Computed values

Calculations on BiSbBr$_2$ (space group #12) with HSE06 hybrid DFT yield a theoretical lowest direct bandgap of 1.04 eV. Calculations on CsFeO2 (space group Ima2) with a switching path (energies and Berry phases in r2SCAN+U) yield an intrinsic coercive field of 181.8 MV/cm. Calculations on In$_2$PtLa (space group #63) with DFT (PBE) yield a net magnetic moment μ of 0.00 μ_B/atom. With r2SCAN meta-GGA, we obtain for Pt$_3$ScY$_2$ (space group #71) a decomposition energy ΔE$_d$ (compound minus competing phases) of 5 meV atom⁻¹ and a DOS(E$_F$) of 0.57 per eV per atom. Calculations on Nd$_2$N$_3$ (space group #220) with r2SCAN+rVV10 yield a modulus of elasticity in shear of 85 GPa and a Young's modulus of elasticity of 215 GPa. Calculations on GaCaSi (space group #187) with r2SCAN meta-GGA yield a bulk modulus B of 64 GPa. With r2SCAN+rVV10, we obtain for NaCsTe (space group #129) a theoretical energy band gap of 2.60 eV. Calculations on U$_2$BN$_2$ (space group #139) with r2SCAN meta-GGA yield a formation energy of -1.00 eV/atom. Calculations on Ru$_2$SrO$_6$ (space group #162) with r2SCAN meta-GGA yield a volume increase of the magnetic state relative to the nonmagnetic state of 1.19 % and a Σ$_M$ of 1.01 %. Calculations on gudmundite (FeSbS) with r2SCAN meta-GGA yield a theoretical lowest direct bandgap of 0.87 eV. Calculations on Ni$_2$Be$_4$N$_3$ (space group #164) with DFT (PBE) yield a crystal density of 4.41 g/cm^3, a decomposition energy ΔE$_d$ (compound minus competing phases) of 180 meV atom⁻¹, an atomisation energy per atom of 5.08 eV/atom and a DOS(E$_F$) of 0.19 per eV per atom. Calculations on FeAsSe (space group #14) with r2SCAN meta-GGA yield a cell volume per atom of 16.3 Å³/atom. With r2SCAN meta-GGA, we obtain for Fe$_2$Cu$_3$Te$_2$O$_{12}$ (space group #1) a theoretical lowest direct bandgap of 0.44 eV. Calculations on TaAc$_2$LiO$_6$ (space group #148) with r2SCAN meta-GGA yield a net magnetic moment μ of 0.00 μ_B/atom. As measured, Na2CO3 (C2/m) has a bulk modulus of 41 GPa (single crystal, 295 K, single-crystal X-ray diffraction in a diamond anvil cell). Calculations on Na2CO3 (space group P-1) with DFT (PBE) yield a bulk modulus B of 36 GPa. Calculations on NpPd3Si2 (space group Imma) with DFT (PBE) yield a maximum on-site magnetic moment of 3.87 Bohr magnetons, a magnetisation μ$_{0M}$ of 0.53 T, a modulus of the electron spin polarization P(E$_F$) of 52 % and a magnetic energy difference ΔE = E$_{other}$ − E$_{FM}$ (lowest-energy other order) of 5 meV per magnetic atom.